{"formula": "InSbS₂", "sg": "P-6m2", "xc": "PET-MAD-S 1.6 (machine-learned potential)", "remark": "without LO-TO splitting", "highest zone-center phonon [cm⁻¹]": 287}
{"formula": "ScGa₃O₆", "sg": "Cm", "case": "biaxially strained by +2.4% in the (001) plane, cell otherwise fixed", "xc": "GFN1-xTB (tight binding)", "energy relative to the unstrained cell [meV/atom]": 10.34, "mean in-plane stress, positive in tension [GPa]": 6.350}
{"formula": "HfZrTi₂O₈", "sg": "Pm", "case": "+4.5% [100]/[010] shear strain", "xc": "PBE", "mean distance to the nearest neighbour [Å]": 1.897, "shortest distance from O to its first shell of neighbours [Å]": 1.799, "longest distance from O to its first shell of neighbours [Å]": 2.188}
{"formula": "fct iron platinum", "case": "at 10 gigapascals", "xc": "PBE", "density of states within about 0.2 eV of the Fermi level [states/eV per atom]": 0.632, "mean Fermi velocity [10⁵ m/s]": 5.233, "spin polarisation near the Fermi level [%]": -35.77, "largest spin moment on one atom [μB]": 2.867, "Drude plasma energy (mean over directions) [eV]": 6.650, "Drude plasma energy (in the basal plane) [eV]": 6.902, "lab value": "FePt (P4/mmm): ordered moment 2.8 μB (for Fe, by neutron diffraction, on a bulk sample)"}
{"formula": "InAlN2", "sg": "P3m1", "case": "+2.25% uniaxial strain along [1-100]", "xc": "PBE+D3(BJ)", "volume [Å³ per atom]": 13.2}
{"formula": "Se₃As₂S₁₁", "sg": "P-1", "xc": "PBE+D3(BJ)", "remark": "doubtful", "electron effective mass [electron masses]": 0.55}
{"formula": "ScTi₄TaGa₈", "sg": "C2/m", "case": "uniaxial [001] strain of -2%", "xc": "WC", "density of states within about 0.4 eV of the Fermi level [states/eV per atom]": 0.674}
{"formula": "HfWSe₄", "case": "atomically thin sheet", "xc": "r²SCAN", "remark": "doubtful", "work function [eV]": 4.97}
{"formula": "ZrVS₄", "sg": "P-6m2", "case": "biaxially strained by +1% in the (0001) plane, cell otherwise fixed", "xc": "LDA", "magnetic moment [μB per atom]": 0.08}
{"formula": "WHf₃O₈", "sg": "C2/m", "xc": "MACE-MPA-0 (machine-learned potential)", "shear modulus (Hill average) [GPa]": 78.38, "Young's modulus (Hill average) [GPa]": 208.7, "Poisson's ratio (Hill average)": 0.331, "longitudinal speed of sound in a polycrystal [km/s]": 5.800, "transverse speed of sound in a polycrystal [km/s]": 2.913, "elastic Debye temperature [K]": 417.0}
{"formula": "TaNbC₂", "sg": "P-6m2", "case": "ε_biax = +0.75% in the (0001) plane", "xc": "RPBE", "density of states within about 0.2 eV of the Fermi level [states/eV per atom]": 0.848}
{"formula": "HfVO4", "sg": "Pc", "case": "no spin", "xc": "RPBE", "remark": "doubtful: it includes the strain energy of another functional's geometry", "energy relative to the ferromagnetic start [meV per V atom]": 261.8}